{"formula": "Si2CGe", "sg": "R3m", "case": "(11-20) surface, 5.0 Å film", "xc": "PET-OMAD-S (machine-learned potential)", "remark": "doubtful: the cells may differ in a second way, such as a distortion that only some of them made, so their differences needn't come from the stated change", "surface energy [J/m2]": 0.89}
{"formula": "VSSe", "sg": "P63mc", "case": "atomically thin sheet, 4-layer stack", "xc": "PBE+D3(BJ)", "mean distance to the nearest neighbour [Å]": 2.391, "height between the outermost atoms [Å]": 21.10, "mean spacing of the layers [Å]": 6.001}
{"formula": "In3GaSe2S2", "sg": "Pm", "xc": "r2SCAN+D3(BJ)", "hole mass (harmonic mean over directions) [m_e]": 0.309, "energy of mixing from In3GaSe4 and In3GaS4 in the Pm structure [meV/atom]": 6.233}
{"formula": "YLuN2(110) surface", "sg": "P4/mmm", "case": "4.7 Å thick", "xc": "LAK", "electron affinity [eV]": 2.04}
{"formula": "Ga4Sb3Bi", "sg": "Pmm2", "xc": "DFT (PBEsol)", "volume [Å³/atom]": 29.3}
{"formula": "Al3B4N6P", "sg": "Imm2", "xc": "DFT (PBE)", "density of states within about 0.4 eV of the Fermi level [states/eV per atom]": 0.077}
{"formula": "wurtzite MgTe(10-10) surface", "case": "15.8 Å thick", "xc": "HSE06@PBE", "electron affinity [eV]": 3.06}
{"formula": "ScSbSe2Te", "sg": "R3m", "case": "atomically thin sheet, 1-layer-thick film", "xc": "DFT-LDA", "remark": "doubtful", "electron affinity [eV]": 4.13}
{"formula": "Ga2AlAsN2", "sg": "Pm", "xc": "PW91", "remark": "doubtful: the cells may differ in a second way, such as a distortion that only some of them made, so their differences needn't come from the stated change", "density of states within about 0.4 eV of the Fermi level [states/eV per atom]": 0.100}
{"formula": "SnSe2", "case": "neutral Sn-on-Se antisite defect in a sheet, 36-atom simulation cell, biaxially strained in-plane by +1.5%", "xc": "HSE06 hybrid DFT", "remark": "doubtful", "computed widest gap near the Fermi level [eV]": 0.751}
{"formula": "W2MoGe2Si4(100) surface", "sg": "Fmm2", "case": "4.6 Å thick", "xc": "r2SCAN meta-GGA", "surface energy [J/m2]": 2.02}
{"formula": "LiInAsCl(11-20) surface", "sg": "R3m", "case": "4.2 Å thick", "xc": "SCAN", "remark": "doubtful: it includes the strain energy of another functional's geometry", "surface energy [J/m2]": 0.39}
{"formula": "RuIr", "sg": "R-3m", "case": "In-for-Ir substitution, substituted fraction x = 1/16", "xc": "DFT (PBE)", "lattice constant a [Å]": 2.721, "lattice constant c [Å]": 13.39, "mean distance from the doped site to its 12 nearest neighbours [Å]": 2.791, "change in volume per atom [%]": 1.225}
{"formula": "B1 PbS(001) surface", "case": "15.0 Å thick", "xc": "PW91", "remark": "doubtful: it includes the strain energy of another functional's geometry", "surface energy [J/m2]": 0.20}
{"formula": "Ti4AlC2As", "sg": "P-6m2", "xc": "r2SCAN meta-GGA", "density of states within about 0.4 eV of the Fermi level [states/eV per atom]": 0.471}
{"formula": "zinc-blende GaN(110) surface", "sg": "F-43m", "case": "11.1 Å thick", "xc": "HSE06@PBE", "ionization energy [eV]": 6.64, "experimental value": "GaN (P63mc): ionisation energy = 7.5 eV (p-type; sum of electron affinity and band gap)"}
{"formula": "fcc Ag", "xc": "PBE+D3(BJ)", "volume [Å³/atom]": 16.9, "experimental value": "volume = 16.87 Å³/atom (diffraction)"}
{"formula": "InGa5N6", "sg": "P3m1", "case": "Hg-for-Ga substitution (site 1 of 5), substituted fraction x = 1/15", "xc": "r2SCANh", "remark": "doubtful", "net spin moment of the cell [μB]": 0.115, "largest spin moment on one atom [μB]": 0.025}
{"formula": "Sn3S5Se", "sg": "Cm", "xc": "HSE06@PBE", "computed smallest direct gap [eV]": 1.797}
{"formula": "Ta2VCo6Ni3", "sg": "R3m", "xc": "DFT (PBEsol)", "net magnetic moment [μB/atom]": 0.15}
{"formula": "Ta2O5(001) surface", "sg": "C2/m", "case": "10.3 Å thick", "xc": "HSE06@PBE", "electron affinity [eV]": 3.54, "experimental value": "Ta2O5 (phase not stated): electron affinity = 3.3 eV"}
{"formula": "CdZn3O4", "sg": "P3m1", "case": "(11-20) surface, 8.4 Å film", "xc": "RPBE+D3", "ionization energy [eV]": 5.73}
{"formula": "MgZn3O4", "sg": "R-3m", "case": "(11-20) surface, 6.1 Å film", "xc": "r2SCAN meta-GGA", "electron affinity [eV]": 4.33}
{"formula": "beta-Si3N4", "case": "neutral N vacancy (site 1 of 2), supercell of 42 atoms, under nitrogen-rich conditions", "xc": "PBEsol+D3(BJ)", "remark": "doubtful: it includes the strain energy of another functional's geometry", "formation energy [eV]": 6.21}